{"formula": "Ta3Nb2N5", "sg": "Amm2", "case": "-1% (001) biaxial strain", "xc": "optB88-vdW", "N(E) within ~0.2 eV of EF [states/eV per atom]": 0.065}
{"formula": "CrB-type CaSi", "sg": "Cmcm", "xc": "rSCAN", "remark": "doubtful", "mean Fermi velocity ⟨vF⟩ [10⁵ m/s]": 3.642}
{"formula": "TiIrO3", "sg": "R3c", "xc": "DFT (PBEsol)", "remark": "doubtful: it includes the strain energy of another functional's geometry", "formation energy from the elements [eV atom⁻¹]": -1.69}
{"formula": "NaMn2InTe4", "sg": "I-42m", "xc": "DFT (PBEsol)", "harmonic mean of the directional hole effective masses [m_0]": 1.384, "maximum local spin moment [Bohr magnetons]": 4.433}
{"formula": "RbLaAsCl", "sg": "R3m", "case": "+1% biaxial strain in the (0001) plane", "xc": "HSE06@PBE", "calculated lowest direct band-gap energy E_dir [eV]": 2.682}
{"formula": "HfMoSe4", "sg": "Cmmm", "xc": "DFT (PBEsol)", "volume [Å3/atom]": 23.0}
{"formula": "WRh3", "sg": "P63/mmc", "case": "+1% (0001) biaxial strain", "xc": "SevenNet-l3i5 (machine-learned potential)", "volume [Å3/atom]": 14.7, "lab value": "unstrained WRh3 (P63/mmc): volume = 14.00 Å³/atom (diffraction)"}
{"formula": "lead zirconate", "sg": "P4mm", "case": "+0.75% (001) biaxial strain", "xc": "MACE-MPA-0 (machine-learned potential)", "energy relative to the unstrained structure [meV atom⁻¹]": 0.872, "average in-plane normal stress (+ tensile, − compressive) [GPa]": 1.258}
{"formula": "SrCr2F8", "sg": "C2/m", "xc": "r2SCAN meta-GGA", "maximum local spin moment [Bohr magnetons]": 2.860}
{"formula": "MgZn2O3", "sg": "Imm2", "xc": "LAK", "remark": "doubtful: it includes the strain energy of another functional's geometry", "formation energy from the elements [eV atom⁻¹]": -2.17}
{"formula": "In2Ga3Al3N8", "sg": "Pm", "case": "Pm site ordering, fraction of unlike pairs = 67%", "xc": "r2SCAN meta-GGA", "ρ [g cm⁻³]": 5.451, "mean nearest-neighbor separation [angstrom]": 1.931, "a-axis length [angstrom]": 5.604, "b lattice parameter [angstrom]": 3.238, "lattice constant c [angstrom]": 10.61, "β (conventional cell) [°]": 90.03}
{"formula": "NbMoO5", "sg": "Amm2", "case": "+2.4% biaxial strain in the (001) plane", "xc": "DFT (PBEsol)", "N(E) within ~0.2 eV of EF [states/eV per atom]": 0.322, "degree of spin polarisation around EF [%]": 40.22, "maximum local spin moment [Bohr magnetons]": 0.295, "average in-plane normal stress (+ tensile, − compressive) [GPa]": 9.996}
{"formula": "WSeTe", "sg": "P-6m2", "xc": "PBE+D3(BJ)", "elastic constant C33 [GPa]": 69.68, "elastic constant C44 [GPa]": 27.09}
{"formula": "Au3CuSn4", "sg": "P-3m1", "xc": "DFT (PBE)", "N(E) within ~0.2 eV of EF [states/eV per atom]": 0.345}
{"formula": "Hf2ZrWC4", "sg": "C2/m", "case": "-1.5% (100) biaxial strain", "xc": "r2SCAN meta-GGA", "calculated band-gap energy [eV]": 0.00}
{"formula": "GeSi7C8", "sg": "P3m1", "case": "ε_[0001] = -0.75%, uniaxial", "xc": "DFT (PBE)", "calculated band-gap energy [eV]": 1.99}
{"formula": "LaB12Si", "sg": "P4/mmm", "xc": "DFT-LDA", "N(E) within ~0.4 eV of EF [states/eV per atom]": 0.142}
{"formula": "PbGeO2", "sg": "Cmc21", "xc": "DFT (PBEsol)", "ρ [g cm⁻³]": 8.129, "mean nearest-neighbor separation [angstrom]": 1.987, "a-axis length [angstrom]": 4.785, "b lattice parameter [angstrom]": 4.984, "average distance from the Pb site to its 5 nearest neighbors [angstrom]": 2.509}
{"formula": "WMoSi4", "sg": "C2/m", "case": "ε_[001] = -1.5%, uniaxial", "xc": "DFT (PBEsol)", "N(E) within ~0.2 eV of EF [states/eV per atom]": 0.091, "energy relative to the unstrained structure [meV atom⁻¹]": 3.677, "uniaxial normal stress (compression negative) [GPa]": -5.917}
{"formula": "Ga4TeSe3", "sg": "P3m1", "case": "+1% biaxial strain in (0001), no Poisson relaxation", "xc": "PBE+D3(BJ)", "calculated band-gap energy [eV]": 0.30}
{"formula": "MnFePdNi5", "sg": "P4/mmm", "case": "-0.8% biaxial strain in the (100) plane", "xc": "MACE-MPA-0 (machine-learned potential)", "energy relative to the unstrained structure [meV atom⁻¹]": 1.283, "average in-plane normal stress (+ tensile, − compressive) [GPa]": -2.182}
{"formula": "W2SSe3", "sg": "P3m1", "case": "ε_[1-100] = -1.5%, uniaxial", "xc": "GFN1-xTB (tight binding)", "energy relative to the unstrained structure [meV atom⁻¹]": 2.453, "uniaxial normal stress (compression negative) [GPa]": -2.911}
{"formula": "AuLi2AsTe4", "sg": "P-42m", "xc": "DFT (PBE)", "N(E) within ~0.2 eV of EF [states/eV per atom]": 0.368}
{"formula": "Co4GeSi3", "sg": "R3", "xc": "DFT (PBEsol)", "volume [Å3/atom]": 10.9}